Calculated properties

Calculations on RbCaBi (space group P4/nmm) (start: r²SCAN) with GW (G0W0@r2SCAN) yield a computed band gap of 1.94 eV.
With HSE06, we obtain for Na₃VOS₃ (space group Cmc2₁) a computed least direct gap of 2.97 eV.
With PBE, we obtain for Cs2AuBi (space group Cmcm) a volume of 46.5 Å³ per atom.
Calculations on LaSCl (space group P2₁/c) with PBE yield a volume of 29.2 Å³ per atom. In the lab, LaSCl (Pbcm) shows a volume of 28.01 Å³/atom (diffraction).